{"formula": "Sc8AlInN10", "sg": "P-1, #2", "xc": "MACE-MPA-0 (machine-learned potential)", "cell volume per atom [Å^3/atom]": 11.3}
{"formula": "GaB3Sb4", "sg": "Amm2", "xc": "PBEsol", "enthalpy of formation [eV/atom]": 0.39}
{"formula": "SiO2 (silica)", "sg": "Pccn, #56", "xc": "non-SCC DFTB (tight binding)", "cell volume per atom [Å^3/atom]": 13.0, "measured": "SiO2 (P3121): volume 12.56 Å³/atom (diffraction)"}
{"formula": "RuTi", "sg": "Pm-3m, #221", "case": "on the lattice of RuAl", "xc": "optB88-vdW", "elastic modulus C44 [GPa]": 106.0, "Hill-averaged Poisson ratio": 0.308, "polycrystalline longitudinal sound velocity [km/s]": 7.160, "S-wave velocity of the polycrystalline material [km/s]": 3.774, "Debye temperature ΘD from the average sound velocity [K]": 525.7}